## CuRu2Hf3 in No. 123
hybrid DFT (HSE06) results
V/N: 17.0 Å³ per atom

## Cs3RbCu2P2 in Pm
DFT-PBEsol results
V/N: 30.5 Å³ per atom

## PdNb3 in No. 65
TPSS results
formation energy per atom: -0.17 eV per atom

## HgCa2F6 in No. 71, under biaxial strain of +2.4% in the (001) plane
DFT (r2SCAN) results
largest F–ligand distance in the first coordination shell: 2.877 Å
εzz (z normal to the (001) plane): -2.411 %

## SnAg2S2Te in No. 44
hybrid DFT (HSE06) results
me*: 0.13 mₑ

## Ta2LiNaS4 in No. 164, under biaxial strain of -1% in the (0001) plane
DFT (r2SCAN) results
lowest q = 0 optical phonon frequency ν_opt (minus sign if imaginary): 46.04 cm-1

## HfIr2Ga in I4/mmm
DFT-PBEsol results
formation energy per atom: -0.79 eV per atom

## BiPb2Be2Sb3 in No. 5
DFT-PBEsol results
formation energy per atom: 0.18 eV per atom

## graphite (carbon) in No. 194, uniaxially strained by +2% along [1-100]
DFT (LDA) results
V/N: 8.7 Å³ per atom
experimental value: unstrained C (P63/mmc): volume 8.82 Å³/atom (diffraction)

## Sn4O2F2IBr in No. 35
SG4 results
me*: 0.36 mₑ

## AgCaSb in No. 186
DFT-PBEsol results
compression modulus: 59 GPa

## NiCuRu2 in No. 99, in the Ru2PtNi lattice
DFT-PBEsol results
room-temperature resistivity: 16.7 uOhm cm

## Na2YInO4 in P2/m, on the lattice of Na2YBiO4
DFT-PBEsol results
computed smallest valence-to-conduction band gap at the same k-point: 2.028 eV

## MgBa2H6 in No. 225
vdW-DF3-opt2 results
V/N: 14.4 Å³ per atom

## Ru3W5 in No. 65
PET-OMat-S (machine-learned potential) results
Hill shear modulus: 111.8 GPa
Young's modulus (Voigt–Reuss–Hill average): 296.7 GPa
Poisson's ratio (Hill): 0.327
longitudinal wave velocity of the polycrystalline aggregate: 5.139 km s⁻¹
transverse sound velocity vt of the polycrystalline aggregate: 2.607 km s⁻¹
Debye temperature from elastic constants: 349.5 K

## ZrO2 in P42/nmc, +1.5% shear strain between [100] and [001]
hybrid DFT (HSE06) results
computed smallest valence-to-conduction band gap at the same k-point: 5.806 eV
experimental value: ZrO2 (tetragonal, P42/nmc): smallest direct gap 5.87 eV (film, nanostructure, 5 nm layers in Al2O3 nanolaminate, Al2O3 absorption subtracted, optical transmission and reflection)

## PtFrO2 in No. 63
BEEF-vdW results
density of states N(E) averaged over approximately EF ± 0.4 eV: 0.561 states/eV per atom

## Hf2N2S in Immm
hybrid DFT (HSE06) results
computed electronic band gap: 3.18 eV

## lithium tetracyanoborate in No. 215
AK13 results
ε∞ (isotropic average): 2.027
directionally averaged long-wavelength refractive index: 1.424
birefringence (ne − no): 0.000

## In2BiSbTe6 in No. 6
rVV10 results
density of states N(E) averaged over approximately EF ± 0.2 eV: 0.152 states/eV per atom

## Sc2Ag2SSe3 in No. 5
SG4 results
V/N: 25.1 Å³ per atom

## germanium telluride in No. 156
hybrid DFT (HSE06) results
remark: doubtful
computed electronic band gap: 0.31 eV
experimental value: GeTe (R3m): optical gap 0.5 eV

## AlGa2As3 in No. 119, +2% biaxial strain in (001), no Poisson relaxation
DFT-PBEsol results
computed electronic band gap: 0.49 eV

## PtTi4 in No. 166, in the V4Pt lattice
hybrid DFT (HSE06) results
computed electronic band gap: 0.00 eV

## ZrCuGe in No. 139
PBEsol+SOC results
remark: doubtful: it includes the strain energy of another functional's geometry
formation energy per atom: -0.66 eV per atom

## Al4PAs3 in No. 6
r2SCAN0 results
computed electronic band gap: 3.26 eV

## Co2RuSi2 in I4/mmm, +2% biaxial strain in the (001) plane, other dimensions held
mBEEF results
computed electronic band gap: 0.00 eV

## Fe3PtNi2 in Cmmm
MACE-MPA-0 (machine-learned potential) results
remark: without LO-TO splitting
ω_max(Γ): 239 cm-1

## mercury peroxide in No. 205
BLYP results
density of states N(E) averaged over approximately EF ± 0.4 eV: 0.318 states/eV per atom

## Pt4Si3Ge5 in P-43m
DFT-PBEsol results
formation energy per atom: -0.39 eV per atom

## PdNiVTi5 in No. 25, under biaxial strain of +4.5% in the (100) plane
optB88-vdW results
computed electronic band gap: 0.00 eV

## indium monotelluride in No. 12, in the InSe lattice
HSE06+D3(BJ) results
lowest q = 0 optical phonon frequency ν_opt (minus sign if imaginary): 19.02 cm-1